hexagonal GePdTi [P-62m] (+2.4% axial strain in the [0001] direction) was studied in HSE12s, where its volume equals 15.5 Å³ per atom. Measurements on unstrained GePdTi (P-62m) find a volume of 15.52 Å³/atom (293 K, diffraction).
Within r²SCAN, rhombohedral CuLaO3 [R-3c] is found to have a volume of 11.5 Å³ per atom. Experimentally, it has a volume of 11.54 Å³/atom (diffraction).
In3Al2P4Sb [R3m] was studied in SevenNet-l3i5 (machine-learned potential), where its volume equals 26.0 Å³ per atom.
orthorhombic CGaLaScY [Pmmm] (biaxial ε∥ = -0.8%, (001) plane) was studied in r²SCAN, where its volume equals 22.6 Å³ per atom.
rhombohedral Ba2O9Ru3Sr [R-3m] was studied in PBEsol, where its volume equals 13.1 Å³ per atom.
Within r²SCAN, tetragonal AuIn4 [I41/a] is found to have a volume of 24.7 Å³ per atom.
monoclinic AsBa2Bi2Ca2Cd2P [Cm] was studied in MACE-MPA-0+D3(BJ) (machine-learned potential), where its volume equals 30.1 Å³ per atom.
Within HSE06, Cu5Al7 [Amm2] is found to have a volume of 14.1 Å³ per atom.
Within PBEsol, orthorhombic Al5As3NP [Imm2] is found to have a volume of 19.2 Å³ per atom.
Within GFN1-xTB (tight binding), monoclinic AsBi2In8P3 [Pm] is found to have a volume of 25.2 Å³ per atom.
Within OFR2, tetragonal Au2BeF4 [I-42m] is found to have a volume of 14.1 Å³ per atom.
Within LDA, tetragonal ordered In0.8Ga0.2Sb [I-4] is found to have a volume of 32.5 Å³ per atom.